Computed values

NbS4Se4W3 (No. 8), two-dimensional (2D) nanosheet, 1L by rev-vdW-DF2 → formation energy -0.75 eV atom⁻¹
ordered Ga0.75Al0.25P0.5As0.5 (No. 160), (11-20) face, 9.8-Å-thick slab by HSE06+D3(BJ) → calculated smallest direct gap 1.984 eV
CdO3Zn2 (No. 156) by DFT-PBE (remark: doubtful: the gap is so narrow that the bands may be crossed or inverted) → calculated E_gap 0.08 eV
Cu6Pt (No. 12), (1 0 0) face, 4.3-Å-thick slab by DFT-r2SCAN → calculated E_gap 0.00 eV
ordered Ga0.2Al0.8As (No. 44) by rSCAN → calculated smallest direct gap 1.825 eV
Al5InN6 (No. 156), C dopant on a N site (site 4 of 6), x_C = 16.7% by DFT-r2SCAN (remark: doubtful) → M_tot per cell 0.235 μ_B, maximum local spin moment 0.081 μ_B
scheelite-type O4RbTc by PET-OMat-S (machine-learned potential) → mean atomic volume 19.9 Å3/atom [observed: volume 18.70 Å³/atom (diffraction)]
2H-S2W, two-dimensional (2D) nanosheet, 5L by HSE06@PBE → calculated E_gap 1.59 eV [observed: S2W (2H, P63/mmc): optical gap 1.99 eV (monolayer, film, photoluminescence)]
MoSeTe (No. 186), two-dimensional (2D) nanosheet, 2L by DFT (LDA) (remark: doubtful) → E_vac − E_CBM 3.63 eV
CoFe2Pd (No. 123), (1 1 0) face, 3.8-Å-thick slab by DFT-PBEsol → D(E) averaged from about 0.2 eV below to about 0.2 eV above EF 0.923 states/eV per atom, maximum local spin moment 2.886 μ_B
CrFeO3 (R-3), Ni substituting for Fe, 1 in 8 by r²SCAN+rVV10 → M_tot per cell 14 μ_B, maximum local spin moment 3.765 μ_B
Zr2HfGeO8 (I-4) by HSE06@PBE → calculated largest energy gap near the Fermi level 6.264 eV, calculated HOMO-LUMO gap 6.264 eV